Calculations on Ruddlesden-Popper Ba2ZrO4 (space group I4/mmm) with DD-RSH-CAM with spin-orbit coupling yield a theoretical lowest direct band-to-band transition energy minus band gap in DD-RSH-CAM of 0.20 eV. Calculations on a (210)-oriented surface of Y2MgCu2 (space group P4/mbm, tetragonal) with r2SCAN meta-GGA yield an electron work function of 3.3 eV. Calculations on the (010) surface of AgCuIn2Sn2S8 (space group Imm2) with r2SCAN+rVV10 yield a specific surface energy of 0.8 J/m2. Calculations on beta-BiFeO3 (space group Pnma) with r2SCAN+U+rVV10, without spin-orbit coupling, over all directions yield a CBM effective mass of 1.96 m0. With r2SCAN meta-GGA, we obtain for Na2ZnNb(PO4)3 (space group Cc, monoclinic) (gap: HSE06, wavelength: 589, thickness: 500) a theoretical Kane energy parameter of the lowest vertical band-to-band transition of 0.01 eV. Calculations on CoOs3 (space group P63/mmc, hexagonal) with r2SCAN meta-GGA yield a K_0 of 395 GPa. With r2SCAN meta-GGA, we obtain for the (210) surface of MgFe2O4 (space group Fd-3m) a specific surface energy of 1.4 J/m2. With r2SCAN+rVV10, we obtain for Sr2Cu2CoO2Se2 (space group I4/mmm) an energy separation to the next conduction band at the CBM of 0.11 eV, a closest approach in energy of the top valence band to the next lower band around the VBM of 0.00 eV, a m_h* along the lightest direction of 1.44 m0, an effective hole mass m_h* along the direction of largest mass of 4.96 m0, a splitting between the spin-up and spin-down valence band maxima of 0.00 eV and a splitting between the top two valence bands at the VBM of 0.00 eV. Calculations on SrP3 (space group C2/m, monoclinic) with r2SCAN meta-GGA yield an atomic volume of 22 Å3/atom. Calculations on a (01-13)-oriented surface of Ta2Be3 (space group P-3m1, trigonal) with r2SCAN meta-GGA yield a specific surface energy of 2.9 J/m2. Calculations on Ag3Au3In (space group P63/m, hexagonal) with r2SCAN meta-GGA yield a shear modulus G of 25 GPa and a Young's modulus (Y) of 71 GPa. Calculations on Li2CoO2 (space group P-3m1, trigonal) with HSE06 hybrid DFT yield a theoretical minimum vertical gap between the valence and conduction bands of 4.51 eV. With r2SCAN meta-GGA, we obtain for Mn2FeGe3 (space group Cmmm, orthorhombic) a stabilisation energy of non-collinear magnetic order with respect to the lowest-energy collinear order of 0.0 meV per magnetic atom, a frozen-geometry noncollinear (NCL) energy gain of 0.0 meV per magnetic atom, a stabilisation energy of non-coplanar magnetic order with respect to the lowest-energy planar or collinear order of 0.0 meV per magnetic atom, an E(trial's own order) − E(lowest order found, collinear or not) of 0.0 meV per magnetic atom, a resultant moment per magnetic site with spin orientations relaxed of 2.07 μB and a magnetization allowing for noncollinear spins of 0.81 T. With r2SCAN+rVV10, we obtain for a (0001)-oriented surface of ScGeTe3 (space group R-3, rhombohedral) a specific surface energy of 0.1 J/m2. With r2SCAN meta-GGA, we obtain for Sr5PdNb36O96 (space group Pm, monoclinic) a heat of formation of -2.9 eV per atom. With r2SCAN+rVV10, we obtain for PrCuS2 (space group P21/c, monoclinic) a heat of formation of -1.6 eV per atom. Calculations on interstitial Se in Sc4HfN5 (space group Immm) with r2SCAN meta-GGA yield a net spin moment change of the simulation cell after inserting one selenium atom of 0.00 μB. Calculations on IrV3O9 (space group C2/c, monoclinic) with r2SCAN meta-GGA yield a crystallographic density D_x of 4.07 g cm⁻³, an energy above the lowest-energy combination of other phases of 4 meV atom⁻¹ and a cohesion energy of 5.76 eV per atom. Calculations on Ag8Mg16Ga7SbTe32 (space group I-42m, tetragonal) with HSEsol yield an atomic volume of 32 Å3/atom. With r2SCAN meta-GGA, we obtain for SrV2O6 (space group Pnma) an atomic volume of 12 Å3/atom. Measurements on it find a volume of 12.49 Å³/atom (diffraction). Calculations on a (001)-oriented surface of Ga2GeO5 (space group Pnnm, orthorhombic) with r2SCAN+rVV10 yield an E_vac − E_VBM (semilocal DFT) of 7.17 eV and an electron affinity at the semilocal level of 3.90 eV. Calculations on a manganese-on-boron substitution in MgB9N (space group R-3m, rhombohedral) with r2SCAN, against HSE06's band edges yield a depth of the donor charge transition level from the CBM of 1.10 eV, an acceptor level above the VBM of 2.30 eV, a deepest defect energy level (above the VBM or below the CBM, whichever is closer) of 1.10 eV, a defect PL peak position of 0.94 eV and a classical capture barrier height in the configuration coordinate diagram of 0.67 eV. With r2SCAN+U, we obtain for Na2CoGaO4 (space group R-3m, rhombohedral) a heat of formation of -1.8 eV per atom. Calculations on a neutral missing nitrogen atom in AlHf4N3 (space group P63/mmc, hexagonal) (under nitrogen-rich conditions) with r2SCAN meta-GGA yield a defect formation energy of 3.6 eV. Calculations on Sr2VCl6 (space group P21/c, monoclinic) with r2SCAN meta-GGA yield a K_0 of 29 GPa. With r2SCAN meta-GGA, we obtain for cobalt in an interstitial position in Gd2Si2O7 (gadolinium disilicate) (space group P21/c, monoclinic) a binding energy E_b of one inserted Co atom of -4.04 eV, a change in cell volume induced by one extra cobalt atom of 17.2 Å^3 and a net spin moment change of the simulation cell after inserting one cobalt atom of 1 μB. Calculations on a (103)-oriented surface of Nd2CuO4-type La2PdO4 with r2SCAN meta-GGA yield a specific surface energy of 1.0 J/m2. With r2SCAN meta-GGA, we obtain for a (010)-oriented surface of Sc3P2S (space group Immm, orthorhombic) a specific surface energy of 0.8 J/m2. With r2SCAN meta-GGA, we obtain for BaPt2In3 (space group C2/m, monoclinic) a magnetic moment of 0.0 Bohr magnetons per atom. Calculations on Fe2Ge3O8 (space group C2/m, monoclinic) (ion: Li, by: interstitial, directions: 1) with HSE06 (on a learned potential's structures, which DFT didn't relax again where its forces were small, with any size correction from that potential's own relaxations, and in HSE06's lattice) yield a lowest barrier to long-range interstitial Li migration with the HSE06 hybrid functional of 0.153 eV. Calculations on a neutral Sb vacancy in Mg2Pd3Sb (space group P-3m1) with r2SCAN meta-GGA yield a net moment change per monovacancy (ΔM_vac) of 0.00 μB. With r2SCAN+rVV10, we obtain for wurtzite-stannite copper cadmium germanium sulfide (space group Pmn21, orthorhombic) a heat of formation of -0.5 eV per atom.